DFT results

HSE06 hybrid DFT gives arsenopyrite-type IrN2 a shortest distance from Ir to its first shell of neighbours of 2.036 Å and a longest distance from Ir to its first shell of neighbours of 2.110 Å.

DFT (PBEsol) predicts that Ir3Fe3Pd [Cmcm] has a net magnetic moment of 0.00 μB per atom.

MEAM (force field) gives MnFeCo3Ni3 [P4mm] a lowest optical phonon at the zone centre (negative if imaginary) of 140.7 cm⁻¹.

DFT (PBEsol) gives VCu7 [Fm-3m] a bulk modulus of 159 GPa.

r2SCAN+D3(BJ) predicts that Ba6InBiSb [P-6] has a density of states within about 0.2 eV of the Fermi level of 0.905 states/eV per atom.

In the lab, SnNi3 (MgCd3 type, P63/mmc) shows a formation enthalpy of -24.6 kcal/mol (298 K). DFT (PBEsol) gives SnNi3 [I4/mmm] a formation energy of -0.19 eV per atom.

HSE06+D3(BJ) predicts that Ti2H3Br3 [Amm2] has a density of states within about 0.2 eV of the Fermi level of 0.098 states/eV per atom, a spin polarisation near the Fermi level of 23.92 % and a largest spin moment on one atom of 0.151 μB.

mBEEF gives Hf2Cu2PbSiAs2 [P-4m2] a volume of 16.8 Å³ per atom.

HSE12 gives Cd2Ga2Sn3 [P-1] a theoretical band gap of 0.00 eV.

HSE06+D3 predicts that C6HF2N3O6 [C2] has a volume of 12.7 Å³ per atom.

rVV10 predicts that W2VTe4Se2 [P3m1] has a formation energy of -0.17 eV per atom.

DFT (PBEsol) gives UPdSb [P63/mmc] a net magnetic moment of 0.84 μB per atom.

r2SCAN meta-GGA gives Sc2SnTe [I-42d] a hole mass (harmonic mean over directions) of 0.884 m_e.

HSE06 hybrid DFT predicts that BeHg3S4 [P-43m] (+2.4% (001) biaxial strain, out-of-plane dimension fixed) has a mean distance to the nearest neighbour of 2.340 Å, a shortest distance from Hg to its first shell of neighbours of 2.596 Å and a longest distance from Hg to its first shell of neighbours of 2.604 Å.

Experiment gives C12H6N2O2S (P21/c) at ambient pressure a volume of 10.99 Å³/atom (120 K, diffraction). r2SCAN+D3(BJ) predicts that C12H6N2O2S [P2_1/c] (4 GPa) has a volume of 9.1 Å³ per atom.

MS2 predicts that Fe2Mo [P63/mmc] has a net magnetic moment of 0.67 μB per atom.

v2-sregTM predicts that WV3S4Te4 [P-6m2] has a net magnetic moment of 0.25 μB per atom.

PET-MAD-S 1.6+D3(BJ) (machine-learned potential) predicts that tetradymite-type Bi2Te2Se (under uniaxial strain of +3% in the [11-20] direction) has an energy relative to the unstrained cell of 3.820 meV/atom and a uniaxial stress, positive in tension of 1.214 GPa.

OFR2 predicts that RuCo2Ni [Cm] (remark: doubtful: it includes the strain energy of another functional's geometry) has a formation energy of 0.14 eV per atom.

r2SCAN meta-GGA predicts that K4HF3 [Pm-3m] has a mean electron effective mass of 0.96 electron masses.

HISS gives FeCo2Al3 [I4/mmm] (I4/mmm-ordered, unlike-pair fraction 67%) a density of states within about 0.4 eV of the Fermi level of 0.179 states/eV per atom.

Experiment gives unstrained CdS (P63mc) a Poisson's ratio of 0.38. Experiment gives unstrained CdS (wurtzite, P63mc) a longitudinal speed of sound of 4.24 km/s, a transverse speed of sound of 1.84 km/s and a Debye temperature of 215 K (calorimetric, low-temperature limit). PET-OMat-S (machine-learned potential) gives CdS [I-4m2] (on the lattice of MnS) (remark: doubtful) an elastic constant C44 of 17.52 GPa, a Poisson's ratio (Hill average) of 0.449, a longitudinal speed of sound in a polycrystal of 4.643 km/s, a transverse speed of sound in a polycrystal of 1.410 km/s and an elastic Debye temperature of 169.2 K.

MACE-MPA-0 (machine-learned potential) gives CoAu5In2Bi2 [P3m1] a volume of 22.4 Å³ per atom.

r2SCAN meta-GGA gives MgMoN2 [P63/mmc] (-0.5% uniaxial strain along [11-20]) a mean electron effective mass of 0.61 electron masses.